First-principles data

* Mg8SSe7 in P3m1: HSE06 E_f -1.4 eV atom⁻¹
* trigonal Hf₂NiCu₃AlGa in P3m1, +1.5% biaxial strain parallel to (0001): r2SCAN electronic DOS in a window of about ±0.4 eV centered on the Fermi energy 0.388 states/eV per atom, half-trace of the in-plane stress tensor (compression negative) 4.525 GPa
* orthorhombic NbW₂Al₆ in C222: PBEsol electronic DOS in a window of about ±0.2 eV centered on the Fermi energy 0.766 states/eV per atom
* tetragonal MnV₄Co₂Pd in I4/mmm, in the MnFe₄Co₂Pd lattice: r2SCAN (remark: doubtful) magnetic moment 0.8 Bohr magnetons per atom
* tetragonal V₂MoSi₂ in P4/mbm: BEEF-vdW E_f -0.4 eV atom⁻¹
* cotunnite-type cadmium fluoride, +2% biaxial strain parallel to (010): HSE06+BSE RI at 589 nm (incl. excitons) 1.724; vs measured: unstrained CdF2 (Fm-3m): refractive index 1.56 (at 589 nm, 298 K)
* rhombohedral Sc₃In₃WO₁₂ in R3: HSE06 volume 12 Å³ per atom
* Sr2Ag3GaSn4 in P-4m2: LDA+SOC (remark: doubtful) electronic DOS in a window of about ±0.2 eV centered on the Fermi energy 0.396 states/eV per atom
* LiAgC2 in P-6m2: MN15-L CBM effective mass 0.35 mₑ
* Cd3Mg2Te5 in R3m: PBEsol CBM effective mass 0.10 mₑ
* tetragonal ZrCu₂Ni₂In in P4̄m2: PET-OMat-S (machine-learned potential) E_f -0.3 eV atom⁻¹
* tetragonal Cs₂FeBrF₆ in I4/mmm, -2.4% uniaxial strain parallel to [110]: PBEsol volume 20 Å³ per atom
* tetragonal AgCuZnSiTe₄ in I4̄: SCAN+rVV10 volume 27 Å³ per atom
* rhombohedral As₂S₂Se in R3m, +0.5% biaxial strain parallel to (0001): DD-RSH-CAM theoretical minimum direct energy gap 1.069 eV
* tetragonal LuMn₂Sn₂ in I4/mmm: SCAN+rVV10 (remark: not the ground state) magnetic moment 0.0 Bohr magnetons per atom
* tetragonal AgInGeSe₄ in I4̄: r2SCAN E_f -0.5 eV atom⁻¹
* h-BN in P63/mmc, -1.5% biaxial strain in the (0001) plane: rev-vdW-DF2 volume 9 Å³ per atom; vs measured: unstrained BN (P63/mmc): volume 9.04 Å³/atom (diffraction)
* orthorhombic ZrNbFe₂P₂ in Pmn2₁, under +4.5% shear between [001] and [010]: optB88-vdW (remark: doubtful: the average over energy may be far from the value at the Fermi level itself, and can even change the other way) electronic DOS in a window of about ±0.4 eV centered on the Fermi energy 0.657 states/eV per atom
* orthorhombic V₆MnCo in Cmmm, -0.75% biaxial strain parallel to (010): HSE06 electronic DOS in a window of about ±0.4 eV centered on the Fermi energy 0.628 states/eV per atom, E_strained − E_unstrained 2.186 meV/atom, half-trace of the in-plane stress tensor (compression negative) -3.856 GPa
* rhombohedral zinc oxide in R3m, -3% biaxial strain parallel to (101̄0), zero out-of-plane strain: CHGNet 0.3.0 (machine-learned potential) E_strained − E_unstrained 20.29 meV/atom, half-trace of the in-plane stress tensor (compression negative) -9.634 GPa
* triclinic C₈H₇BrO₂ in P1̄, -1% biaxial strain parallel to (001): r2SCAN+D3(BJ) (remark: doubtful) harmonic mean of the directional hole effective masses 3.060 mₑ
* rhombohedral Sb₂Se₂Te in R3̄m, -2% uniaxial strain parallel to [112̄0]: LDA volume 27 Å³ per atom; vs measured: unstrained Sb2Se2Te (R3m): volume 28.79 Å³/atom (diffraction)
* orthorhombic Ga₂AlN₂Sb in Imm2, in the Ga₂AlN₂As lattice: r2SCAN mean nearest-neighbour distance 2.027 Å, mean distance between the antimony site and the 4 closest atoms 2.494 Å
* tetragonal TaW₂SiMo₂ in I4/mmm: HSEsol electronic DOS in a window of about ±0.4 eV centered on the Fermi energy 0.535 states/eV per atom